First-principles data

## zinc-blende cadmium sulfide, under biaxial strain of +1.5% in the (111) plane
PBEsol results
remark: without LO-TO splitting
top zone-centre optical mode: 228 1/cm
measured: CdS (F-43m): highest zone-centre phonon = 246 cm⁻¹ (film, 4.1 nm, 100 K, in situ resonant Raman)

## Si₃C [R3m], under uniaxial strain of -3% in the [0001] direction, other dimensions fixed
Tersoff (force field) results
remark: without LO-TO splitting
top zone-centre optical mode: 922 1/cm

## Ti₂PbSrO₆ [Pmm2]
SevenNet-0 (machine-learned potential) results
remark: doubtful: it relaxed to a cell whose proportions differ from the given one's by over 8%; without LO-TO splitting
top zone-centre optical mode: 757 1/cm

## AlGaInAs₃ [Cm]
SevenNet-l3i5 (machine-learned potential) results
remark: without LO-TO splitting
top zone-centre optical mode: 326 1/cm

## Fe2PtNi5 [Pmmm]
EAM (force field) results
remark: without LO-TO splitting
top zone-centre optical mode: 304 1/cm

## ordered In₂.₅Al₀.₅N₂P [Cm]
PBE results
remark: without LO-TO splitting
top zone-centre optical mode: 633 1/cm

## ZrSiC₂ [P6₃mc]
PET-MAD-S 1.6 (machine-learned potential) results
remark: without LO-TO splitting
top zone-centre optical mode: 828 1/cm

## SnZrPbSrO₆ [Pm]
SevenNet-l3i5 (machine-learned potential) results
remark: without LO-TO splitting
top zone-centre optical mode: 712 1/cm

## S [P3121]
PBEsol results
remark: without LO-TO splitting
top zone-centre optical mode: 473 1/cm
measured: S (orthorhombic S8, Fddd): highest zone-centre phonon = 470 cm⁻¹ (powder, Raman)

## ordered GaSb₀.₅As₀.₅ [P3m1]
PBE results
remark: without LO-TO splitting
top zone-centre optical mode: 242 1/cm

## Mg2MoN2F [P-6m2]
PET-MAD-S 1.6 (machine-learned potential) results
remark: without LO-TO splitting
top zone-centre optical mode: 646 1/cm

## copper indium oxide [P6₃/mmc]
revPBE results
remark: without LO-TO splitting
top zone-centre optical mode: 657 1/cm
measured: CuInO2 (3-layer polytype, R-3m): highest zone-centre phonon = 678 cm⁻¹ (powder, Raman)